MACE-MPA-0 (machine-learned potential) run on HfSeBr2 [R3m] finished: minimum optical phonon frequency ω_min at the Γ point (imaginary modes negative) = 85.66 cm⁻¹
DFT-LDA run on hexagonal LiBeP [P6_3/mmc] finished: calculated VBM–CBM gap = 1.37 eV
GGA-PBEsol run on monoclinic KTlIn2Cl4 [P2/m] (remark: doubtful) finished: hole effective mass (harmonic mean over directions) = 0.351 m0
r²SCAN run on low-temperature orthorhombic lanthanum copper oxide, under biaxial strain of +1.5% in the (001) plane finished: calculated VBM–CBM gap = 0.00 eV
HSE run on CaZrNb2O8 [I-4m2], +4.5% shear strain between [110] and [001] finished: optical absorption threshold at 10 per micron = 5.889 eV, reflectance at 589 nm = 10.99 %, real part of the complex refractive index at 589 nm = 1.992, absorption index k at 589 nm = 0.000, real part of the complex refractive index at 193 nm = 2.775, absorption index k at 193 nm = 0.493
optB88-vdW run on tetragonal Ba7Bi3S2 [I4/mmm] finished: mean density of states in a window of roughly ±0.4 eV centred on EF = 0.417 states/eV per atom
r²SCAN run on rhombohedral CaSnCl6 [R-3], at the lattice parameters of CaTiCl6 finished: polycrystalline shear modulus in the Voigt-Reuss-Hill approximation = 15.79 GPa, VRH Young's modulus = 40.61 GPa, elastic stiffness coefficient c11 = 50.19 GPa, elastic stiffness coefficient c12 = 16.90 GPa, elastic stiffness coefficient c13 = 24.27 GPa
r2SCAN+rVV10 run on tetragonal xenon(II) fluoride [I4/mmm], uniaxial [001] strain of +1.5% finished: conduction-band effective mass = 1.72 m0
B1WC run on tetragonal Na2CdGeS4 [I-42m] finished: calculated direct band gap = 2.973 eV
GGA-PBEsol run on orthorhombic ordered Y3RhAl2.5Ga0.5Ge2 [Amm2] finished: mean density of states in a window of roughly ±0.4 eV centred on EF = 0.301 states/eV per atom
r2SCANh run on orthorhombic HoSCl [Pmmn], 2 GPa finished: calculated VBM–CBM gap = 2.55 eV
r²SCAN run on tetragonal V3Cr2Al [P4/mmm] finished: crystal density = 6.108 g/cm³, average distance from each atom to its closest neighbor = 2.505 Å, lattice parameter a = 2.969 Å, c-axis length = 8.753 Å, average distance from the Cr site to its 14 nearest neighbors = 2.700 Å
MEAM (force field) run on L12 FePt3 [Pm-3m] (remark: not the ground state) finished: volume = 14.2 A^3/atom; vs measured: volume = 14.42 Å³/atom (diffraction)
GGA-PBEsol run on tetragonal Ba2MgSe2F2 [P-4m2], at the lattice parameters of Ba2CdSe2F2 finished: polycrystalline shear modulus in the Voigt-Reuss-Hill approximation = 24.24 GPa, VRH Young's modulus = 61.84 GPa, elastic stiffness coefficient c11 = 89.44 GPa, elastic stiffness coefficient c12 = 19.94 GPa, elastic stiffness coefficient c13 = 34.92 GPa
PET-MAD-S 1.6 (machine-learned potential) run on tetragonal ordered SnS0.25Se0.5Te0.25 [P4/mmm] finished: volume = 28.1 A^3/atom
PBEsol+DMFT run on hexagonal Zr4RuAlC2 [P-6m2] finished: largest long-lived d-shell local moment in the paramagnetic state = 0.176 μB, maximum instantaneous local moment of a d shell = 1.498 μB, quasi-particle mass in units of the bare band mass = 1.081
r2SCAN+rVV10 run on orthorhombic ordered CrSeCl0.5I0.5 [Pmm2], under biaxial strain of +1% in the (001) plane finished: lattice parameter a = 3.688 Å, lattice parameter b = 5.069 Å, c-axis length = 7.889 Å, crystal density = 4.777 g/cm³, average distance from each atom to its closest neighbor = 2.514 Å, min. I–1NN distance = 2.692 Å
r²SCAN run on hexagonal SrIr3Al2 [P6/mmm] finished: calculated VBM–CBM gap = 0.00 eV
r²SCAN run on rhombohedral Rb2K2MgBi2 [R-3m] finished: hole effective mass (harmonic mean over directions) = 1.384 m0
SevenNet-0 (machine-learned potential) run on CaOF [C2/m] finished: polycrystalline shear modulus in the Voigt-Reuss-Hill approximation = 34.79 GPa, VRH Young's modulus = 89.13 GPa, Hill-averaged Poisson ratio = 0.281, speed of sound (longitudinal, polycrystalline) = 6.077 km s⁻¹, transverse elastic wave velocity in the polycrystal = 3.355 km s⁻¹, θD from elastic constants = 468.1 K
r²SCAN run on orthorhombic Sn2Si4C3Ge3 [Pmm2], (010) biaxial strain, ε∥ = +2%, ε⊥ = 0 finished: ΔE vs. the undeformed cell = 10.02 meV atom⁻¹, half-trace of the in-plane stress tensor (compression negative) = 4.623 GPa
WC run on CrNi6Bi [P4/mmm] finished: mean density of states in a window of roughly ±0.2 eV centred on EF = 1.099 states/eV per atom, spin polarisation in the vicinity of the Fermi level = 52.87 %, maximum site-projected spin moment = 2.267 μB
GGA-PBEsol run on tetragonal Mn3B2 [P4/mbm], 6 GPa finished: lattice parameter a = 5.367 Å, c-axis length = 2.881 Å, crystal density = 7.461 g/cm³, average distance from each atom to its closest neighbor = 2.009 Å, mean distance between the Mn site and its first-shell neighbors = 2.143 Å
DFT-LDA run on tetragonal CaCrRh2 [P4/mmm], 9 GPa (remark: doubtful) finished: volume = 14.2 A^3/atom
rVV10 run on C22H12O2 [P1] finished: hole effective mass (harmonic mean over directions) = 3.561 m0
HSE run on trigonal VPt2Se5Te [P3m1] finished: magnetization M = 0.17 μ_B/atom
OFR2 run on Al8N4AsP3 [Cm], +2.25% uniaxial strain along [010] finished: calculated VBM–CBM gap = 0.23 eV
r²SCAN run on UCuP2 [I4/mmm], +3% biaxial strain in the (001) plane finished: mean density of states in a window of roughly ±0.2 eV centred on EF = 0.649 states/eV per atom, spin polarisation in the vicinity of the Fermi level = 61.22 %, maximum site-projected spin moment = 1.869 μB
GGA-PBEsol run on monoclinic TiSnPt2S8 [C2/m], uniaxial [001] strain of -0.8% (remark: doubtful: the gap is so narrow that the bands may be inverted) finished: conduction-band effective mass = 0.35 m0
HSE run on monoclinic Ga3AlN3Sb [Pm] (remark: doubtful: it includes the strain energy of another functional's geometry) finished: formation enthalpy = -0.34 eV/atom
LAK run on tetragonal AlB4N5 [I-4m2], (100) biaxial strain, ε∥ = -1.5%, ε⊥ = 0 finished: hole effective mass (harmonic mean over directions) = 0.943 m0, ΔE vs. the undeformed cell = 9.467 meV atom⁻¹, half-trace of the in-plane stress tensor (compression negative) = -14.59 GPa
GGA-PBEsol run on tetragonal manganese dichloride [P4/nbm] finished: volume = 20.4 A^3/atom